Simulation summary

| compound | symmetry | theory | formation enthalpy [eV per atom] | experiment |
|---|---|---|---|---|
| NaNCO | R3m | LDA | -1.1 | formation enthalpy -405 kJ/mol, or -1.05 eV/atom (298.15 K, critically evaluated thermochemical data) |
| tetragonal In5PAs4 | I-4m2 | MS1 | -0.2 | - |